DFT results

FeIr2Ni (space group P-6m2) by DFT-PBEsol → average electron speed at the Fermi level 3.147 10⁵ m/s, spin polarisation near the Fermi level 37.61 %, highest spin magnetic moment among all atomic sites 1.931 μB
Co₁₂FeMn₃ (space group P4/mmm) by PET-OMat-S (machine-learned potential) → elastic tensor component C44 216.8 GPa
Ni₃FeB₃ (space group Cc), ε_biax = +1.6% in the (001) plane by DFT-PBE → volume per atom 8.7 Å³/atom
Ni₃Fe₂Mn (space group P2/m), ε_biax = +3% in the (001) plane by DFT-PBE → volume per atom 12.1 Å³/atom
MgSnN2 (space group Pna21) by DFT-PBEsol (remark: doubtful) → low-frequency dielectric constant 10.4
rock-salt NbC by DFT-PBEsol → electronic density of states near the Fermi level (within about 0.2 eV) 0.360 states/eV per atom, average electron speed at the Fermi level 8.203 10⁵ m/s, polycrystalline shear modulus in the Voigt-Reuss-Hill approximation 222.4 GPa, VRH Young's modulus 542.2 GPa, elastic tensor component C11 721.8 GPa, elastic tensor component C12 121.9 GPa [measured: shear modulus 188 GPa (B1, 300 K), Young's modulus 580 GPa, C11 620 GPa (rock salt, single crystal), C12 200 GPa (rock salt, single crystal)]
Ge₈Se₃Te₅ (space group Cm), ε_biax = +3% in the (001) plane by DFT (r2SCAN) → volume per atom 27.3 Å³/atom
δ-WN by DFT-PBE → volume per atom 10.4 Å³/atom [measured: volume 10.23 Å³/atom (diffraction)]
cubic SnSrO₃ (space group Pm3̄m), uniaxial strain ∥ [001]: -1% by PET-MAD-S 1.6+D3(BJ) (machine-learned potential) → E(ε) − E(0) 1.287 meV atom⁻¹, uniaxial stress (tension positive) -3.152 GPa
FeCa₃N₃ (space group P6₃/m), ε_biax = +0.5% in the (0001) plane by AM05 → net magnetization 0.00 μ_B/atom
ZnTe (space group F4̄3m), ε_biax = +3.6% in the (001) plane by Stillinger-Weber (force field) → volume per atom 29.3 Å³/atom [measured: unstrained ZnTe (F-43m): volume 28.08 Å³/atom (diffraction)]
3C-SiC (space group F4̄3m) by DFT-PBE → volume per atom 10.6 Å³/atom [measured: volume 10.35 Å³/atom (diffraction)]
NaK₅Se₃ (space group P6̄2m) by DFT-PBEsol → formation enthalpy -0.91 eV/atom
HfTaTi₂Si₄ (space group Pmmm), ε_biax = +1% in the (001) plane by DFT-PBE → volume per atom 15.9 Å³/atom
GaScN₂ (space group P4/mmm), at the lattice parameters of ScInN₂ by DFT-PBEsol (remark: doubtful) → electronic density of states near the Fermi level (within about 0.2 eV) 0.073 states/eV per atom
Co₄NbTa (space group F4̄3m) by DFT-PBE → electronic density of states near the Fermi level (within about 0.2 eV) 1.514 states/eV per atom, spin polarisation near the Fermi level -7.12 %
Ni₂CoRuSi₈ (space group P2/m) by DFT (r2SCAN) → volume per atom 13.3 Å³/atom
SbB₃N₄ (space group Imm2) by DFT (LDA) (remark: doubtful: it includes the strain energy of another functional's geometry) → formation enthalpy -0.31 eV/atom
SnO2, sheet by DFT (LDA) → average in-plane Young's modulus of the sheet 125.5 N/m
Sn₄S₃Se₄Te (space group P3m1), at the lattice parameters of W₄S₃Se₄Te by r²SCAN+D3(BJ) → electronic density of states near the Fermi level (within about 0.4 eV) 0.427 states/eV per atom
Ga₂Al₄PNAs₄ (space group C222) by GFN1-xTB (tight binding) (remark: without LO-TO splitting) → highest phonon wavenumber at q = 0 (without LO–TO splitting) 418 cm⁻¹
double perovskite WCoBa₂O₆ by DFT-PBEsol → K0 149 GPa
In2AlGaSSe3 (space group P3m1) by HSE06@PBE → calculated bandgap energy 1.32 eV
H₂SeO₄ (space group P2₁2₁2₁), uniaxial strain ∥ [010]: +1%, transverse dimensions constant by rev-vdW-DF2 → me* 0.64 m_0